Q: What does B3LYP give for ScAuF4 (space group Cmmm)?
A: The calculated direct band gap is 3.038 eV.

Task: estimate the PBEsol result for SnHfSi2O8 (space group I-4m2).
Answer: directionally averaged hole effective mass (harmonic mean) 2.304 m_e

Q: What does PBEsol give for NiPt3Si4 (space group Pm) ((001) in-plane biaxial strain of -2%)?
A: The average volume per atom is 13.9 Å3/atom.

Task: estimate the PET-OMat-S (machine-learned potential) result for GeHf2O6 (space group C222) ((100) in-plane biaxial strain of +0.5%).
Answer: average volume per atom 22.3 Å3/atom

Task: estimate the r²SCAN+SOC result for VNb2TaC3 (space group R3m) (remark: doubtful: it includes the strain energy of another functional's geometry).
Answer: formation energy from the elements -0.66 eV atom⁻¹

Task: estimate the PET-MAD-S 1.6 (machine-learned potential) result for β-TaNO ((001) in-plane biaxial strain of -1.5%).
Answer: elastic strain energy 8.952 meV per atom and avg. in-plane stress (+ = tension) -9.047 GPa

Q: What does LDA give for TiHfN2 (space group Pmmn)?
A: The density of states at the Fermi energy is 0.299 states/eV per atom.

Q: What does Stillinger-Weber (force field) give for Zn3CdTe4 (space group Cm) ((001) in-plane biaxial strain of -1.5%)?
A: The average volume per atom is 29.2 Å3/atom.

Q: What does PBE+U give for ilmenite cobalt metatitanate ((10-10) in-plane biaxial strain of +3%)?
A: The largest single-site spin moment (m_max) is 2.672 μ_B.
Experimentally, CoTiO3 (R-3) has an ordered moment of 3.08 μB (for Co, at 1.5 K, by neutron diffraction, on a powder).

Task: estimate the LAK result for In2PAs (space group R3m).
Answer: calculated Eg 0.92 eV

Task: estimate the PBE result for Sr3CrN3 (space group P63/m) (at 2.5 GPa).
Answer: calculated Eg 0.00 eV

Task: estimate the PBEsol result for Mn2YBaO5 (space group P4/mmm) (under uniaxial strain of -2.4% in the [001] direction) (remark: not the ground state).
Answer: average lateral strain -0.045 %